{"formula": "K2SnO3", "sg": "Pnma", "xc": "DFT-r2SCAN", "volume [Å³/atom]": 17.4, "lab value": "volume 17.66 Å³/atom (diffraction)"}
{"formula": "ZrF4", "sg": "C2/c", "xc": "DFT-r2SCAN", "volume [Å³/atom]": 12.3, "lab value": "ZrF4 (P42/m): volume 12.04 Å³/atom (293 K, diffraction)"}
{"formula": "HoCoC", "sg": "P42/mmc", "xc": "DFT-r2SCAN", "volume [Å³/atom]": 14.9}
{"formula": "MgCr5S8", "sg": "I-4m2", "xc": "DFT-r2SCAN", "volume [Å³/atom]": 18.4}
{"formula": "Bi2Ge2Se5", "sg": "P-3m1", "xc": "r²SCAN+rVV10", "volume [Å³/atom]": 25.9}
{"formula": "quadruple perovskite Cs4Bi2CdCl12", "xc": "r²SCAN+rVV10", "volume [Å³/atom]": 31.8}
{"formula": "SrNi2O4", "sg": "P21/m", "xc": "r²SCAN+U", "volume [Å³/atom]": 12.0}
{"formula": "AgMgCr4Se8", "sg": "F-43m", "xc": "DFT-r2SCAN", "volume [Å³/atom]": 21.9}
{"formula": "PdGeS3", "sg": "C2/m", "xc": "r²SCAN+rVV10", "volume [Å³/atom]": 21.4}
{"formula": "TiVO4", "sg": "I41md", "xc": "r²SCAN+U", "volume [Å³/atom]": 10.1}
{"formula": "Ag3PO4", "sg": "C2/c", "xc": "DFT-r2SCAN", "volume [Å³/atom]": 13.8, "lab value": "Ag3PO4 (P-43n): volume 13.68 Å³/atom (diffraction)"}
{"formula": "Ba2YCu4O8", "sg": "Cmmm", "xc": "DFT-r2SCAN", "volume [Å³/atom]": 13.4, "lab value": "volume 13.47 Å³/atom (diffraction)"}
{"formula": "Pb3SnTe4", "sg": "Pmn21", "xc": "r²SCAN+rVV10", "volume [Å³/atom]": 39.7}
{"formula": "cubic double perovskite Ba2BiSbO6", "xc": "DFT-r2SCAN", "volume [Å³/atom]": 15.8, "lab value": "volume 15.79 Å³/atom (diffraction)"}
{"formula": "Sr3V2O6", "sg": "P-1", "xc": "r²SCAN+U", "volume [Å³/atom]": 13.2}
{"formula": "RuO(PO4)", "sg": "C2/c", "xc": "DFT-r2SCAN", "volume [Å³/atom]": 11.7}